| Compound | Space group | System | Method | Atomic volume [Å3/atom] | observed |
|---|---|---|---|---|---|
| hcp Zr | - | -1% uniaxial strain parallel to [11-20] | r²SCAN | 23.4 | unstrained Zr (P63/mmc): volume 23.28 Å³/atom (diffraction) |
| Zn5Pb | R32 | - | revPBE | 19.6 | - |
| wurtzite ZnTe | P63mc | - | PET-MAD-S 1.6+D3(BJ) (machine-learned potential) | 28.0 | volume 27.59 Å³/atom (diffraction) |
| cubic IrZn | Pm-3m | - | r²SCAN | 13.6 | - |
| trigonal Mn8Zr3Si | P3m1 | FM spin arrangement | GGA-PBEsol | 13.1 | - |
| monoclinic TaTiGeSi3 | C2 | 4.5 GPa | GGA-PBEsol | 14.1 | - |
| orthorhombic SnHfPb2O6 | Pmm2 | +1.2% equibiaxial strain in (001) | GGA-PBEsol | 14.1 | - |
| Hf3CN2 | P-3m1 | -0.8% biaxial strain in the (0001) plane | GGA-PBE | 11.9 | - |
| alpha-Sc | - | 1.5 GPa | MACE-MPA-0 (machine-learned potential) | 23.4 | Sc (P63/mmc) at ambient pressure: volume 24.81 Å³/atom (diffraction) |
| RuCo3Si8 | R-3m | at 7.5 GPa | PET-OMAD-S (machine-learned potential) | 12.5 | - |
| ScInN2 | C2/m | +0.8% uniaxial strain along [001] | SevenNet-l3i5+D3(BJ) (machine-learned potential) | 12.1 | - |
| trigonal B2AsSb | P3m1 | -2.4% equibiaxial strain in (0001) | GGA-PBEsol | 15.1 | - |
| rhombohedral Pb2SSe | R-3m | - | GGA-PBEsol | 27.0 | - |
| NbW | Cmmm | - | r²SCAN | 16.8 | - |
| hexagonal Y4P2O3 | P-6m2 | - | GGA-PBE | 18.4 | - |
| trigonal TaSi5C6 | P3m1 | -2.4% equibiaxial strain in (11-20) | PET-OMat-S (machine-learned potential) | 10.7 | - |
| tetragonal AlScO3 | I4/mcm | - | GGA-PBE | 9.6 | AlScO3 (Pnma): volume 9.30 Å³/atom (diffraction) |
| PtNi7Ge7Si | Cm | -1.6% biaxial strain in the (001) plane | GGA-PBEsol | 13.2 | - |
| TiTaO4 | I-4m2 | +1.5% uniaxial strain along [100] | SevenNet-0 (machine-learned potential) | 12.6 | - |
| monoclinic TiZr2HfO8 | Pm | +1.5% equibiaxial strain in (001) | SevenNet-l3i5+D3(BJ) (machine-learned potential) | 20.3 | - |
| potarite (HgPd) | P4/mmm | +3% equibiaxial strain in (001) | WC | 17.3 | unstrained HgPd (P4/mmm): volume 16.91 Å³/atom (diffraction) |
| orthorhombic Ni3Ta | Pmmn | -1.2% uniaxial strain parallel to [001] | PET-OMat-S (machine-learned potential) | 12.2 | unstrained Ni3Ta (Pmmn): volume 12.34 Å³/atom (diffraction) |
| fluorite TiO2 | Fm-3m | - | GGA-PBE | 9.4 | TiO2 (P42/mnm): volume 10.41 Å³/atom (diffraction) |
| tetragonal GeSc2Se2Te2 | I-4m2 | - | r²SCAN | 26.2 | - |